Simulation summary

According to PET-MAD-S 1.6 (machine-learned potential), orthorhombic ordered Cd0.5Zn0.5Se0.5Te0.5 (space group Pmm2, no. 25) (under biaxial strain of -1% in the (001) plane) has a V/N of 28.4 Å3/atom.
According to PBE, cubic V4N (space group Pm-3m, no. 221) has a V/N of 12.2 Å3/atom.
At the MACE-MPA-0 (machine-learned potential) level, Mg2Co3Ni3C2 (space group Pmmm) shows a V/N of 10.9 Å3/atom.
According to PET-OMat-S (machine-learned potential), orthorhombic ordered Ba0.5Ca0.5H2 (space group Pmn21, no. 31) has a V/N of 15.4 Å3/atom.
According to PBEsol, InGaO3 (space group R-3) (+1.6% uniaxial strain along [0001]) has a V/N of 11.2 Å3/atom. Experimentally, unstrained InGaO3 (P63/mmc) has a volume of 11.42 Å³/atom (diffraction).
At the MACE-MPA-0 (machine-learned potential) level, orthorhombic Fe2PtNi (space group Cmmm, no. 65) (under biaxial strain of -1% in the (010) plane) shows a V/N of 12.8 Å3/atom.
According to PBEsol, Li2VSe2 (space group P-4m2) (spins alternating (100) planes) has a V/N of 20.3 Å3/atom.
At the PBE level, tetragonal LiSbS2 (space group P4/mmm, no. 123) shows a V/N of 20.6 Å3/atom.